Simulation summary

Nb₂Rh₂InSb [I4̄2d] by MS0 => volume 19.3 Å³/atom
Al₃BNP₃ [Cm], -2% (010) biaxial strain by DFT-PBEsol => volume 15.1 Å³/atom
Cs₂TiF₂Br₄ [C2/m] by DFT (r2SCAN) => volume 32.8 Å³/atom
Sr2HgAsSb [Cmc21], +1% biaxial strain in the (001) plane by hybrid DFT (HSE06) => volume 31.7 Å³/atom
NaScAs₂O₇ [C2], -1% (001) biaxial strain by PET-OMAD-S (machine-learned potential) => volume 13.2 Å³/atom
FeTe [P6₃/mmc] by MACE-MPA-0 (machine-learned potential) => volume 18.5 Å³/atom; vs experiment: volume 17.67 Å³/atom (diffraction)
MnS [P63/mmc] by CHGNet 0.3.0 (machine-learned potential) (remark: not the ground state; doubtful: it relaxed to a cell whose proportions differ from the given one's by over 8%) => volume 13.0 Å³/atom; vs experiment: MnS (F-43m): volume 21.95 Å³/atom (diffraction)
InGaTeS [Pm], Pm configuration, 100% heteroatomic pairs by rev-vdW-DF2 => volume 28.7 Å³/atom
Co6NiPd [Pm] by SevenNet-0 (machine-learned potential) => volume 11.4 Å³/atom
As₅P₃ [P1], P1 configuration, 58% heteroatomic pairs by PET-OMAD-S+D3(BJ) (machine-learned potential) => volume 18.9 Å³/atom
CBrN [R3m] by SevenNet-0+D3(BJ) (machine-learned potential) => volume 21.9 Å³/atom
Sn₄Te₅S [C2/m] by DFT (r2SCAN) => volume 31.3 Å³/atom
Ni₃PO₇ [R3m] by DFT-PBEsol (remark: not the ground state; doubtful) => volume 10.5 Å³/atom
In₃BP₄ [Imm2] by DFT (r2SCAN) => volume 22.9 Å³/atom
Sc₂Te₃ [Fddd] by DFT (r2SCAN) => volume 30.4 Å³/atom; vs experiment: volume 29.41 Å³/atom (298 K, diffraction)
CrIr₃ [Pm3̄m], uniaxial strain ε = +0.75% along [111] by OFR2 => volume 13.6 Å³/atom
Pb₅Sn₂Te₇ [Immm], Immm configuration, 29% heteroatomic pairs by DFT-PBEsol => volume 32.8 Å³/atom
Pt₂CuZn [I4/mmm] by PET-OMAD-S (machine-learned potential) => volume 13.6 Å³/atom
Zr₃MnAl₃Si₂ [P6̄2m] by rMS-RPBEl => volume 16.8 Å³/atom
Cu₂Al [C2/c] by DFT (r2SCAN) => volume 12.4 Å³/atom
CoNiW₂P₄ [P3̄m1] by DFT (LDA) => volume 12.8 Å³/atom
LiGe₂As₃ [Imm2] by DFT-PBEsol => volume 22.8 Å³/atom
Ge₄SPoTe₂ [Fmm2] by hybrid DFT (HSE06) => volume 26.9 Å³/atom
C₃₂H₁₆O₆ [P2₁/c], at 3 gigapascals by rVV10 (remark: doubtful: the cell isn't fully relaxed) => volume 8.8 Å³/atom; vs experiment: C32H16O6 (P21/c) at ambient pressure: volume 10.56 Å³/atom (diffraction)